Simulation summary

1. Bi₄Te₃S₃, isolated sheet: DFT (PBE) E_vac − E_CBM 5.06 eV
2. Janus SnSSe [P3m1], isolated sheet, 4 layers: r2SCAN+D3(BJ) (remark: doubtful) E_vac − E_CBM 5.07 eV
3. cubic thallium monoiodide [Fm3̄m], (1 1 0) facet, 15.1 Å film: PBE0@PBE E_vac − E_CBM 2.46 eV [experiment: TlI (Cmcm): electron affinity = 3 eV (p-type)]
4. monoclinic Na₃In₂CoO₆ [C2/m], (0 1 0) facet, 9.4 Å film: DFT (PBEsol) E_vac − E_CBM 3.21 eV
5. BiSbSTe₂, isolated sheet: optB86b-vdW E_vac − E_CBM 4.49 eV
6. rhombohedral PbSnTe₂ [R3̄m], (112̄0) facet, 4.5 Å film: DFT (PBEsol) E_vac − E_CBM 3.73 eV
7. β-indium(II) selenide [P6₃/mmc], isolated sheet, 1 layer: HSE06@PBE E_vac − E_CBM 4.11 eV [experiment: InSe (layered, R3m): electron affinity = 4.45 eV (few layers)]
8. monoclinic Bi₃SbTe₆ [Cm], isolated sheet, 1 layer: PBEsol+D3(BJ) E_vac − E_CBM 4.14 eV
9. galena (PbS) [Fm-3m], (001) surface, 9.0 Å film: DFT (r2SCAN) E_vac − E_CBM 3.32 eV [experiment: PbS (Fm-3m): electron affinity = 4.6 eV (300 K)]
10. LiNbO3-type zinc metagermanate, (112̄0) facet, 5.0 Å film: PBEsol+D3 E_vac − E_CBM 5.16 eV
11. InGaAsSb [R3m], (11-20) surface, 8.6 Å film: DFT (PBEsol) E_vac − E_CBM 4.00 eV
12. InGaPAs, slab model of the (112̄0) surface, about 8 Å thick (on the ordered crystal's own axes), with N for the outermost As: DFT (PBEsol) E_vac − E_CBM 4.27 eV